DFT results

Gd3CoRh2Sn3 (P-62m) | r2SCAN | rigidity modulus: 42 GPa | elastic modulus (E): 111 GPa
CoWN2 (P63/mmc) | r2SCAN | rigidity modulus: 149.4 GPa | elastic modulus (E): 382 GPa
titanium monosulfide (TiS) (R-3m) | PBE | rigidity modulus: 78 GPa | elastic modulus (E): 194 GPa
BaAg4Te3 (Cmcm) | r²SCAN+rVV10 | rigidity modulus: 10.8 GPa | elastic modulus (E): 29.9 GPa
UOCl3 (Cmcm) | r²SCAN+rVV10 | rigidity modulus: 20 GPa | elastic modulus (E): 50 GPa
A15 Nb3Ir | r2SCAN | rigidity modulus: 111 GPa | elastic modulus (E): 287 GPa
Ag2BaGeSe4 (I222) | r²SCAN+rVV10 | rigidity modulus: 16 GPa | elastic modulus (E): 43 GPa
SiO2 (C2221) | r2SCAN | rigidity modulus: 28 GPa | elastic modulus (E): 57 GPa; vs measured: SiO2 (amorphous, vitreous): shear modulus 31 GPa (298 K), Young's modulus 73 GPa (298 K)
LiTlPo (P63mc) | r²SCAN+rVV10 | rigidity modulus: 13 GPa | elastic modulus (E): 34 GPa
Ba2Ir3B2 (R-3m), treated as non-magnetic | r2SCAN | rigidity modulus: 59 GPa | elastic modulus (E): 153 GPa
ZrPdP (P-62m) | r2SCAN | rigidity modulus: 71 GPa | elastic modulus (E): 187 GPa
Li6B5C7 (P-62m) | PBE | rigidity modulus: 124 GPa | elastic modulus (E): 296 GPa
K2NaAlAs2 (Ibam) | r²SCAN+rVV10 | rigidity modulus: 17 GPa | elastic modulus (E): 42 GPa
niobium pentoxide (Nb2O5) (C2/m) | r²SCAN+rVV10 | rigidity modulus: 49.5 GPa | elastic modulus (E): 128 GPa; vs measured: Nb2O5 (P2/m): shear modulus 58.5 GPa (polycrystal, 295 K, sonic resonance); Nb2O5 (phase not stated): Young's modulus 180 GPa (298 K)
CsAuF4 (Immm) | r²SCAN+rVV10 | rigidity modulus: 11 GPa | elastic modulus (E): 30 GPa
RbBeP (P4/nmm) | r²SCAN+rVV10 | rigidity modulus: 22 GPa | elastic modulus (E): 51 GPa
RbAg5S3 (P4/nbm) | r²SCAN+rVV10 | rigidity modulus: 16 GPa | elastic modulus (E): 44 GPa
Na2HgIn (F-43m) | r2SCAN | rigidity modulus: 14 GPa | elastic modulus (E): 35 GPa
V5N4 (I4/m) | r2SCAN | rigidity modulus: 143 GPa | elastic modulus (E): 354 GPa
Zr2V3Os (P63/mmc) | r2SCAN | rigidity modulus: 62 GPa | elastic modulus (E): 167 GPa
RbK2SmV2O8 (P-3m1) | r²SCAN+rVV10 | rigidity modulus: 27 GPa | elastic modulus (E): 70 GPa
Zr3S4 (Cmmm) | r2SCAN | rigidity modulus: 50 GPa | elastic modulus (E): 130 GPa
Tl2CdSnSe4 (I-42m) | r²SCAN+rVV10 | rigidity modulus: 15 GPa | elastic modulus (E): 39 GPa
SmNi2Ge2 (I4/mmm) | PBE | rigidity modulus: 49.6 GPa | elastic modulus (E): 130 GPa
chromium niobate (CrNbO4) (I41md) | r2SCAN | rigidity modulus: 107 GPa | elastic modulus (E): 277 GPa; vs measured: CrNbO4 (alloy, P42/mnm): shear modulus 100 GPa, Young's modulus 253 GPa
LiTiO2 (I41/amd) | r2SCAN | rigidity modulus: 126 GPa | elastic modulus (E): 305 GPa
NaCaRh4As4 (P4/mmm) | r2SCAN | rigidity modulus: 19 GPa | elastic modulus (E): 51 GPa
BiCd2VO6 (Cmc21) | r²SCAN+rVV10 | rigidity modulus: 32 GPa | elastic modulus (E): 88 GPa
potassium aluminum molybdate (KAlMo2O8) (P-3m1) | r2SCAN | rigidity modulus: 30.9 GPa | elastic modulus (E): 75 GPa
Li2TaN2 (P-3m1) | r2SCAN | rigidity modulus: 131 GPa | elastic modulus (E): 305 GPa
KRhIrSb2 (P4/nmm) | r2SCAN | rigidity modulus: 25 GPa | elastic modulus (E): 63 GPa
YNi2 (P6/mmm) | PBE | rigidity modulus: 39 GPa | elastic modulus (E): 103 GPa